formula  symmetry  method  magnetic moment per atom [Bohr magnetons per atom]  measured
ThCr2Si2-type LaCo$_{2}$P$_{2}$  I4/mmm  DFT-LDA  0.0  net moment 0.184 μB/atom (at 2 K, from Arrott plots of the magnetisation, on a single crystal)